Computed values

compound; symmetry; system; functional; remark; result; expt.
tetragonal CuNi4Pt3; I4/mmm, tetragonal; -; EAM (force field); without LO-TO splitting; ω_max(Γ) 266 1/cm; -
rhombohedral GaAu2PtSc4; R-3m, rhombohedral; -; vdW-DF-cx; -; calculated E_g 0.00 eV; -
trigonal Nb2FeCa3O9; P-3m1, trigonal; under 3 GPa pressure; PBEsol; -; atomic volume 12.0 A^3/atom; -
monoclinic TaW2ZrC4; C2/m, monoclinic; -; r2SCAN; -; mean Zr-site bond distance (CN = 6) 2.282 Å; -
tetragonal Ni2Pd2Co3Mn; P-4m2, tetragonal; -; LDA; without LO-TO splitting; ω_max(Γ) 270 1/cm; -
tetragonal ordered Mg0.5Zn0.5O; I4_1/amd, tetragonal; -; r2SCAN; -; calculated direct band gap 3.877 eV; Mg0.5Zn0.5O (alloy, P63mc): band gap 4.5 eV (film)
triclinic C6H10BrNPbS2; P-1, triclinic; -; rVV10; -; K_0 14 GPa; -
rhombohedral Ru2AlLaO6; R3, rhombohedral; -; SevenNet-0 (machine-learned potential); -; atomic volume 11.3 A^3/atom; -
Li2HgSnS2Se2; Fmm2; -; LDA; without LO-TO splitting; ω_max(Γ) 451 1/cm; -
trigonal Ta4Au3Co; P-3m1, trigonal; -; LDA; without LO-TO splitting; ω_max(Γ) 232 1/cm; -
Hg3PbS2Se2; Cmm2; -; B1WC; -; "calculated direct band gap 1.502 eV; optical transition energy (median) 4.400 eV"; -
hexagonal Ce2O3; -; -4.5% (11-20) biaxial strain, out-of-plane dimension fixed; r2SCAN; -; "DOS within ~0.2 eV of E_F 1.136 states/eV per atom; degree of spin polarisation around E_F 99.25 %; largest atomic spin magnetic moment 0.912 Bohr magnetons"; -
monoclinic WTa3As4; Pm, monoclinic; -; r2SCAN; -; "mass density 12.20 g/cm3; average nearest-neighbor distance 2.559 Å"; -
NiCo2Cu2Al; Imm2; on the lattice of IrCo2Cu2Al; PBEsol+DMFT; -; "largest screened d-shell local moment in the paramagnetic phase 1.174 Bohr magnetons; maximum instantaneous local moment of a d shell 1.691 Bohr magnetons; QP mass enhancement 3.043"; -
Pd2In3Bi; Fmm2; -; BEEF-vdW; -; formation energy from the elements -0.31 eV/atom; -
monoclinic InCu2BSe4; C2, monoclinic; -; r2SCAN; -; "unit-cell parameter a 7.799 Å; b-axis lattice constant 10.83 Å; unit cell dimension c 5.515 Å; mass density 5.730 g/cm3; average nearest-neighbor distance 2.240 Å"; -
orthorhombic Au2Mo; Immm, orthorhombic; constrained to the MoPd2 lattice; WC; -; "DOS within ~0.2 eV of E_F 1.090 states/eV per atom; avg. Fermi velocity v_F 3.160 10⁵ m/s"; -
tetragonal AlCo3Mo2; P4/mmm, tetragonal; -; PET-OMat-S (machine-learned potential); -; atomic volume 12.5 A^3/atom; -
monoclinic W4TiNbCN5; Pm, monoclinic; -; PBEsol; -; atomic volume 10.0 A^3/atom; -
rhombohedral Ga2CoFe4; R-3m, rhombohedral; -; WC; -; "DOS within ~0.2 eV of E_F 0.788 states/eV per atom; degree of spin polarisation around E_F -16.88 %; largest atomic spin magnetic moment 2.138 Bohr magnetons"; -
tetragonal Sn2PdGd; P4/nmm, tetragonal; -; LDA (VWN); -; "DOS within ~0.2 eV of E_F 0.625 states/eV per atom; degree of spin polarisation around E_F -17.66 %; largest atomic spin magnetic moment 6.954 Bohr magnetons"; -
alpha-Cu2BaSe2; -; under biaxial strain of +2.4% in the (001) plane; PBEsol; -; atomic volume 21.6 A^3/atom; unstrained Cu2BaSe2 (Pnma): volume 21.75 Å³/atom (diffraction)
monoclinic C7H8N4Se; P2_1, monoclinic; -; MACE-MPA-0+D3(BJ) (machine-learned potential); -; atomic volume 11.2 A^3/atom; -
triclinic C8H6I4; P-1, triclinic; under 1.5 GPa pressure; SCAN; -; direction-averaged hole mass m_h (harmonic mean) 0.959 m₀; -